Task: estimate the rVV10 result for an iron-on-molybdenum substitution (next to 2 S and 4 Te) in TiMo3S2Te6 (space group Pm) (1 out of 6).
Answer: lattice constant a 6.148 Å, b-axis length 3.540 Å, unit cell dimension c 13.85 Å, avg. dopant–NN distance (6 neighbors) 2.600 Å and relative change in volume per atom -0.217 %

Task: estimate the HSE06 result for a barium-on-strontium substitution in SrPd4Ag (space group F-43m) (1 out of 4).
Answer: N(E) within ~0.4 eV of EF 0.463 states/eV per atom

Q: What does HSE06 give for a neutral chlorine vacancy (site 1 of 2) in LiAgPb2Cl6 (space group R3) (vs. pure elements, 40 atoms/cell) (remark: doubtful: it includes the strain energy of another functional's geometry)?
A: The energy of formation is 3.08 eV.

Task: estimate the HSE06 result for PbHfO3 (space group C2/m).
Answer: computed Eg (direct) 3.852 eV
In the lab, PbHfO3 (perovskite, Pbam) shows a band gap of 3.4 eV (optical measurement).

Q: What does HSE06 give for a (111)-oriented surface of ceria (CeO2) (space group Fm-3m) (12.5 Å thick)?
A: The surface energy is 0.78 J m-2.
When CeO2 (Fm-3m) is measured, the mean surface energy is 1.16 J/m² (surface enthalpy, anhydrous surface, averaged over facets, calorimetry on nanoparticles).

Q: What does HLE17 give for the (010) CaAs2 surface (space group P21/m) (5.7 Å thick) (remark: doubtful: the gap is so narrow that the bands may be crossed or inverted)?
A: The computed band gap Eg is 0.09 eV.

Task: estimate the PBEsol result for Pt substituting for Ni in ZrNi4Cu (space group F-43m) (1 in 16).
Answer: N(E) within ~0.4 eV of EF 0.707 states/eV per atom

Q: What does optB88-vdW give for the (10-10) MnNi5 surface (space group P-62m) (3.7 Å thick)?
A: The electron work function is 4.19 eV.

Q: What does r2SCAN+rVV10 give for γ′-TaCo3?
A: The N(E) within ~0.4 eV of EF is 0.789 states/eV per atom.

Task: estimate the PBEsol result for neutral carbon in an interstitial position in Sc3ZnO (space group P63/m) (periodic cell with 30 atoms).
Answer: N(E) within ~0.4 eV of EF 0.748 states/eV per atom

Task: estimate the HSE06 result for the (100) TiPtAu surface (space group P4/nmm) (10.1 Å thick) (remark: doubtful: it includes the strain energy of another functional's geometry).
Answer: surface energy 2.26 J m-2

Q: What does MS-PBEl give for the (101) Cu2ZnI4 surface (space group I-42m) (21.3 Å thick)?
A: The EA is 3.15 eV.

Task: estimate the LDA result for a cadmium-on-mercury substitution (site 3 of 5) in Hg5ZnTe6 (space group P3m1) (1 out of 15) (remark: doubtful: it includes the strain energy of another functional's geometry).
Answer: substitution energy E_sub -0.43 eV

Task: estimate the MS-B86bl result for the (10-10) Zr3Rh2AuAl3 surface (space group P-62m) (12.5 Å thick).
Answer: electron work function 3.76 eV

Q: What does HSE03 give for SrNiSi2 (space group R3m)?
A: The computed band gap Eg is 0.00 eV.

Q: What does r2SCAN+rVV10 give for the (11-20) surface of IrCo4Ag3 (space group P3m1) (6.7 Å film)?
A: The N(E) within ~0.2 eV of EF is 0.574 states/eV per atom, the near-EF spin polarization is -46.14 % and the largest single-site spin moment (m_max) is 2.204 μB.